Calculated properties

| Crystal | Symmetry | experimental value | Method | Result |
|---|---|---|---|---|
| RbNaBe₂B₂O₆ | P-3m1 | - | HSE06, of the electrons alone, at long wavelengths | birefringence magnitude 0.113; RI 1.535 |
| LuIn8P9S36 | I-4 | - | r2SCAN, of the electrons alone, at long wavelengths | birefringence magnitude 0.039; RI 2.296 |
| Ti₃KO₅N | Cmcm | - | r2SCAN, of the electrons alone, at long wavelengths | birefringence magnitude 0.676; RI 2.216 |
| SrAg2Sn2Te4 | R-3m | - | r2SCAN, of the electrons alone, at long wavelengths | birefringence magnitude 0.538; RI 3.770 |
| rhombohedral PbCsF₃ | - | PbCsF3 (Pm-3m): refractive index = 1.599 (powder, at 589 nm, grain immersion) | HSE06, of the electrons alone, at long wavelengths | birefringence magnitude 0.003; RI 1.618 |
| Li₂SiF₆ | Immm | - | r2SCAN, of the electrons alone, at long wavelengths | birefringence magnitude 0.006; RI 1.298 |
| MgBeF4 | Cmcm | - | r2SCAN, of the electrons alone | birefringence magnitude 0.005; RI 1.384 |
| Pb2BiNbO6 | R3 | - | HSE06, of the electrons alone, at long wavelengths | birefringence magnitude 0.148; RI 2.280 |
| SnCdTl₂Te₄ | I-42m | - | r2SCAN, of the electrons alone, at long wavelengths | birefringence magnitude 0.161; RI 3.426 |
| BaHPO₃ | R3m | - | r2SCAN, of the electrons alone, at long wavelengths | birefringence magnitude 0.034; RI 1.696 |
| ScBr₃Cl₂ | C2/m | - | r2SCAN, of the electrons alone, at long wavelengths | birefringence magnitude 0.645; RI 2.067 |
| AuCdCsSe₂ | Cmme | - | r2SCAN, of the electrons alone, at long wavelengths | birefringence magnitude 0.237; RI 2.309 |
| LiSr3NbO6 | R-3c | - | HSE06, of the electrons alone, at long wavelengths | birefringence magnitude 0.026; RI 1.905 |
| TlKCl₄ | I4₁/a | - | r2SCAN, of the electrons alone, at long wavelengths | birefringence magnitude 0.016; RI 1.731 |
| LaBaNaCl₆ | P3 | - | r2SCAN, of the electrons alone, at long wavelengths | birefringence magnitude 0.037; RI 1.803 |
| CaTaVO6 | P1 | - | r2SCAN, of the electrons alone, at long wavelengths | birefringence magnitude 0.261; RI 2.069 |
| SbAs | P63mc | - | HSE06+D3, of the electrons alone, at long wavelengths | birefringence magnitude 1.051; RI 3.051 |
| BeNaBr₃ | C2/c | - | r2SCAN, of the electrons alone, at long wavelengths | birefringence magnitude 0.022; RI 1.728 |
| RbBr₅ | P6₃/mmc | - | r2SCAN, of the electrons alone, at long wavelengths | birefringence magnitude 2.240; RI 2.530 |
| BiNaCs₂Cl₆ | P-3m1 | - | r2SCAN, of the electrons alone | birefringence magnitude 0.009; RI 1.723 |
| LaBr₃Cl₂O₄ | P2/m | - | r2SCAN, of the electrons alone | birefringence magnitude 0.995; RI 2.134 |
| Ta₂Pb₂O₇ | Cmc2₁ | - | HSE06, of the electrons alone, at long wavelengths | birefringence magnitude 0.027; RI 2.226 |
| cotunnite-type BaI₂ | - | - | r2SCAN, of the electrons alone | birefringence magnitude 0.009; RI 2.023 |
| NaBe4P3 | R-3m | - | r2SCAN, of the electrons alone, at long wavelengths | birefringence magnitude 0.286; RI 2.757 |
| LiBeF3 | Ama2 | LiBeF3 (phase not stated): refractive index = 1.35 | r2SCAN, of the electrons alone, at long wavelengths | birefringence magnitude 0.015; RI 1.273 |
| ThCuKSe₃ | Cmcm | - | r2SCAN, of the electrons alone, at long wavelengths | birefringence magnitude 0.504 |
| RaNaF₃ | R-3c | - | r2SCAN, of the electrons alone, at long wavelengths | birefringence magnitude 0.008; RI 1.543 |
| PbGeTe₂ | R3m | - | r2SCAN, of the electrons alone, at long wavelengths | birefringence magnitude 0.154; RI 5.540 |
| AuNaTe | Cmcm | - | r2SCAN, of the electrons alone, at long wavelengths | birefringence magnitude 0.530; RI 2.588 |
| ScCaLiN₂ | P3m1 | - | r2SCAN, of the electrons alone, at long wavelengths | birefringence magnitude 0.120; RI 2.352 |
| NaCaB₃F₁₂ | P312 | - | r2SCAN, of the electrons alone, at long wavelengths | birefringence magnitude 0.020; RI 1.252 |
| Sb3S4Cl | P21 | - | r2SCAN, of the electrons alone, at long wavelengths | birefringence magnitude 0.943; RI 3.061 |